Simulation summary

crystal  space group  system  method  volume [Å³/atom]  lab value
hexagonal InPd₃  P6₃/mmc  -  GGA-PBEsol  16  -
LaYO4  P1  -  PBEsol0  14  -
AgHg2AlS4  I-42m  -  GGA-PBEsol  23  -
monoclinic Al₂Mo₃Nb₂Ta  C2  -  SevenNet-l3i5 (machine-learned potential)  17  -
cubic IrCdNaH₆  F4̄3m  at 5 GPa  r²SCAN  9  -
HfRh4Zn2Ga  P4/mmm  -  TM  14  -
half-Heusler SnIrNb  -  +1.6% biaxial strain in the (001) plane  MACE-MPA-0 (machine-learned potential)  21  -
rhombohedral ordered AlP₀.₅As₀.₂₅Sb₀.₂₅  R3m  at 8 GPa  GGA-PBEsol  21  -
orthorhombic K₅H₄I  Immm  -  GGA-PBEsol  28  -
triclinic Sb₄O₇  P1̄  -  r²SCAN  15  -
Y5AsSb4  I4/mmm  -  MACE-MPA-0 (machine-learned potential)  29  -
orthorhombic LaScO3  Pnma  +1.6% biaxial strain in the (001) plane  DFT-LDA  13  unstrained LaScO3 (Pnma): volume 13.31 Å³/atom (diffraction)
hexagonal ZnAu₃  P6̄m2  -  r²SCAN  17  ZnAu3 (Cmce): volume 16.26 Å³/atom (diffraction)
hexagonal TiSTe  P6₃mc  -  SCAN+rVV10  24  -
AlPTe3Se  P1  -  r²SCANh  32  -
trigonal Hg₃Mg₃S₄Te₂  P3m1  -  HSE  28  -